HSE06 gives tetragonal CdBaTe2 (I4/mcm) a theoretical band gap of 1.8 eV.
r2SCAN+U gives orthorhombic CeP2O7 (P212121) a net magnetic moment of 0.0 μB per atom.
r²SCAN predicts that orthorhombic GaFe (Pnma) has a formation energy of 0.0 eV per atom.
r²SCAN predicts that the (010) surface of Ni2PtIrO8 (Cmm2) has a work function of 6.9 eV.
r²SCAN gives orthorhombic CoCu2Ge (Pmmn) a largest atomic moment of 1.33 μB, a magnetisation of 0.00 T, a size of the spin polarisation at Fermi level of 0.00 % and a lead of parallel spins over the best other order of -26 meV per magnetic atom.
r2SCAN+rVV10 gives the (10-11) surface of CaTe (P63/mmc) a surface energy of 0.7 J/m².
r2SCAN+rVV10 predicts that a neutral magnesium monovacancy (V_Mg) in monoclinic MgBi2Te4 (C2/m) (Mg-rich) has a formation energy of 3.0 eV.
r²SCAN gives trigonal In2Ni3Sb (P3m1) an energy above competing phases of 53 meV/atom and a states at Fermi level of 0.44 per eV per atom.
r²SCAN predicts that hexagonal Ti7Zr3Si6 (P-62m) has a bulk modulus of 141 GPa.
HSE06 predicts that orthorhombic SnGe3O8 (Cmmm) has a theoretical least direct gap of 3.27 eV and a theoretical band gap with spin-orbit coupling of 3.27 eV.
r²SCAN predicts that rhombohedral Co4Fe3Mn (R-3m) has a volume of 12 Å³ per atom.
r²SCAN gives rhombohedral V3HfO6 (R3) a density of 6.58 g/cm³ and a cohesive energy of 6.63 eV/atom.
r²SCAN gives trigonal V2MgRb2Cs4O8Te (P-3m1) a volume of 26 Å³ per atom.
r2SCAN+rVV10 predicts that triclinic Ca4Be3SeO4F12 (P1) has a bulk modulus of 78 GPa.
r²SCAN gives orthorhombic GaCu3Ca4 (Pmc21) a formation energy of -0.2 eV per atom.
r²SCAN gives the (001) surface plane of tetragonal SrLaAlO4 (lanthanum strontium aluminate) (I4mm) (remark: may be polar) a surface energy of 1.1 J/m².
HSE06 predicts that cubic SnCa3Te4 (Pm-3m) has a theoretical least direct gap of 0.69 eV and a theoretical band gap with spin-orbit coupling of 0.35 eV.
r2SCAN+rVV10 gives cubic Os3ReHf4 (211) (Im-3m) a surface energy of 3.5 J/m².
r²SCAN gives orthorhombic CoSmGe2 (Immm) a bulk modulus of 114 GPa.
r2SCAN+U predicts that a neutral silicon monovacancy (V_Si) in triclinic Mn8Ca7Si17O48 (P1) has a change of the net moment by a vacancy of -2 μB.
PBEsol gives monoclinic Ga2Ti5 (010) (P21/m) a work function of 4.5 eV.
r²SCAN gives Fe3Al (P4/mmm) a formation energy of -0.1 eV per atom. Experiment gives Fe3Al (Fm-3m) a formation enthalpy of -78 kJ/mol (assessed experimental data).
the study of a defect (r2SCAN+rVV10, against HSE06's band edges) gives a nitrogen-on-oxygen substitution (N_O) in tetragonal SiOS3 (I-4) a defect's formation energy in mid-gap, under the growth that favours it of 1.52 eV.
r2SCAN+rVV10 predicts that orthorhombic Be4CuBTe6 (C222) (remark: with spin-orbit coupling) has an energy above competing phases of 72 meV/atom.
r²SCAN predicts that MgZnAs4 (P2221) has a bulk modulus of 48 GPa.
HSE06 predicts that orthorhombic GaAsO4 (gallium(III) arsenate) (Cmcm) has a theoretical least direct gap of 4.17 eV, a density of 5.12 g/cm³ and an energy above competing phases of 56 meV/atom. Measurements on GaAsO4 (hexagonal, P3121) find a density of 4.2 g/cm³ (calculated from X-ray cell).
r2SCAN+rVV10 gives the (100) surface of Al5As3SeS2 (Pmc21) a surface energy of 0.7 J/m².
r²SCAN gives monoclinic NaHfO5As (C2/c) a theoretical band gap of 3.8 eV.
r²SCAN gives the (001) surface of CsNi12CuZn9As2 (P4/mmm) a surface energy of 0.3 J/m².
r²SCAN gives tetragonal Tl2Pd5Y (I4/mmm) a bulk modulus of 114 GPa.
the Wannier-Mott model (on r2SCAN's masses and permittivity) gives SrPbSeS (P4/mmm) (remark: by the Wannier-Mott model) a theoretical binding energy of the exciton that the optical gap counts of 0.01 eV.
r²SCAN predicts that the (201) surface plane of orthorhombic WO3 (tungstia) (P212121) (on: cation) has an adsorption energy of H2O on a metal or metalloid ion of -1.30 eV, an adsorption energy of NH3 on a metal or metalloid ion of -1.71 eV and an adsorption energy of H2O on a metal or metalloid ion less that of NH3 of 0.40 eV.